r2SCAN gives TlScLi (space group P-6m2) an atomic volume of 20.6 Å³/atom.
r2SCAN gives VPd3Hg2S6 (space group P-3m1) an atomic volume of 18.9 Å³/atom.
r2SCAN gives Co2ThSi2 (space group I4/mmm) an atomic volume of 15.7 Å³/atom.
r2SCAN predicts that Li2MgF4 (space group R3m) has an atomic volume of 10.0 Å³/atom.
r2SCAN+rVV10 gives PO2Br (space group Cc) an atomic volume of 20.5 Å³/atom.
r2SCAN gives RuGdCaH6 (space group F-43m) an atomic volume of 10.2 Å³/atom.
PBE predicts that MnVCl6 (space group Fdd2) has an atomic volume of 25.8 Å³/atom.
r2SCAN gives Bi2YO4Br (space group P4/mmm) an atomic volume of 17.4 Å³/atom. In experiments on Bi2YO4Br (P4/mmm), the volume is 17.10 Å³/atom (diffraction).
r2SCAN+D3 predicts that AgHgSI (space group P212121) has an atomic volume of 30.8 Å³/atom. In the lab, AgHgSI (Pmma) shows a volume of 29.06 Å³/atom (diffraction).
r2SCAN+U gives Mn2YBaO5 (space group P4/nmm) an atomic volume of 13.1 Å³/atom. Experimentally, it has a volume of 13.08 Å³/atom (diffraction).
r2SCAN predicts that NiSr8 (space group P-6m2) has an atomic volume of 50.1 Å³/atom.
PBE predicts that Zr3Ga2N4 (space group R-3m) has an atomic volume of 12.7 Å³/atom.